1. CuCa2F6 (space group P42/mnm, no. 136): r2SCAN meta-GGA cell volume per atom 14.1 Å^3/atom
2. Ir2CuO6 (space group P321, no. 150): r²SCAN+U cell volume per atom 10.1 Å^3/atom
3. Au2Pt3Ba8 (space group C2/m, no. 12): r2SCAN meta-GGA cell volume per atom 42.9 Å^3/atom
4. TlInVBr6 (space group P-31c): r²SCAN+U+rVV10 cell volume per atom 32.5 Å^3/atom
5. Cr5LiTe8 (space group F-43m, no. 216): r²SCAN+rVV10 cell volume per atom 26.3 Å^3/atom
6. (Cl2)(AsF6) (space group C2/m): r²SCAN+rVV10 cell volume per atom 15.0 Å^3/atom
7. WIrSe4 (space group Cm, no. 8): r²SCAN+rVV10 cell volume per atom 21.6 Å^3/atom
8. Ga8IrRh2 (space group C2/m, no. 12): r2SCAN meta-GGA cell volume per atom 15.7 Å^3/atom
9. V2NaBr8 (space group C2/m, no. 12): r²SCAN+U+rVV10 cell volume per atom 32.7 Å^3/atom
10. La8RuRhPt2 (space group P2/m): r2SCAN meta-GGA cell volume per atom 32.8 Å^3/atom
11. Sn2Se2S (space group Cmc21, no. 36): r²SCAN+rVV10 cell volume per atom 24.9 Å^3/atom
12. RuLa7Cl12 (space group R-3, no. 148): r²SCAN+rVV10 cell volume per atom 31.5 Å^3/atom
13. InZnAuLa (space group F-43m, no. 216): r2SCAN meta-GGA cell volume per atom 22.7 Å^3/atom
14. Ba2PdAs2 (space group C2/m): r²SCAN+rVV10 cell volume per atom 28.6 Å^3/atom
15. ThSF2 (space group Pmmn, no. 59): r2SCAN meta-GGA cell volume per atom 16.3 Å^3/atom
16. Ba2Te3 (space group P-1): r²SCAN+rVV10 cell volume per atom 41.7 Å^3/atom
17. C20H20AsF6O4S12 (space group P-1, no. 2): r²SCAN+rVV10 cell volume per atom 11.7 Å^3/atom [observed: volume 12.47 Å³/atom (293 K, diffraction)]
18. InNi14Co (space group Amm2, no. 38): r2SCAN meta-GGA cell volume per atom 11.1 Å^3/atom
19. PdNi3Ca2Sb4 (space group P-4m2, no. 115): r2SCAN meta-GGA cell volume per atom 20.4 Å^3/atom
20. AuPdNb2 (space group Cmmm, no. 65): r2SCAN meta-GGA cell volume per atom 16.7 Å^3/atom
21. ordered Cs0.75K0.25Br (space group Cmmm, no. 65): r²SCAN+rVV10 cell volume per atom 44.1 Å^3/atom
22. Cd3AsCl3 (space group Pnma, no. 62): r²SCAN+rVV10 cell volume per atom 26.7 Å^3/atom [observed: volume 26.93 Å³/atom (diffraction)]
23. GaCuY2 (space group P21/m, no. 11): r2SCAN meta-GGA cell volume per atom 22.8 Å^3/atom
24. Rh2FeNa3O6 (space group C2/m, no. 12): r²SCAN+U cell volume per atom 10.7 Å^3/atom